Computed values

Task: estimate the HSE06 result for trigonal ordered MoSe1.5Te0.5 (space group P3m1, no. 156) (ε_[11-20] = +2.4%, uniaxial).
Answer: theoretical bandgap 0.98 eV
Experiment gives MoSe1.5Te0.5 (alloy, P63/mmc) an optical gap of 1.42 eV (1 layer, photoluminescence peak).

Q: What does PBEsol give for CsCl-type ScAg?
A: The bulk elastic modulus is 91 GPa.

Task: estimate the PBE result for CdInAlO4 (space group Imma) (+1.2% biaxial strain in the (001) plane).
Answer: longest O–X distance (X = first-shell neighbor) 2.237 angstrom and εzz (z normal to the (001) plane) -1.423 %

Q: What does PBEsol give for tetragonal LiC (space group I4_1/acd, no. 142)?
A: The Voigt–Reuss–Hill shear modulus is 26.73 GPa, the VRH-averaged elastic modulus E is 66.49 GPa, the C11 is 76.20 GPa, the C12 is 48.02 GPa and the C13 is 16.27 GPa.